With r²SCANh, we obtain for the magnesium cadmium sulfide Mg4CdS5 (#119) a calculated VBM–CBM gap of 3.86 eV.
Calculations on Ba2Fe2Al2H13 (P3m1) with DFT (r2SCAN) yield a calculated VBM–CBM gap of 0.54 eV.
Calculations on Cs2HgPdI6 (I4/mmm) with r²SCAN+rVV10 yield a calculated VBM–CBM gap of 0.98 eV.
With r²SCAN+rVV10, we obtain for the rubidium barium bismuth iodide Rb2Ba2BiI3 (#166) a calculated VBM–CBM gap of 1.44 eV.
With hybrid DFT (HSE06), we obtain for the barium zinc fluoride Ba2ZnF6 (#64) a calculated VBM–CBM gap of 7.35 eV.
With hybrid DFT (HSE06), we obtain for double perovskite La2O6TiZn a calculated VBM–CBM gap of 4.69 eV. In the lab, La2O6TiZn (P21/c) shows a band gap of 3.9 eV (powder, diffuse reflectance).
With hybrid DFT (HSE06), we obtain for LiPF6 (P312) a calculated VBM–CBM gap of 10.58 eV.
Calculations on the cesium strontium rhenium oxide CsSr2ReO6 (#11) with hybrid DFT (HSE06) yield a calculated VBM–CBM gap of 3.16 eV.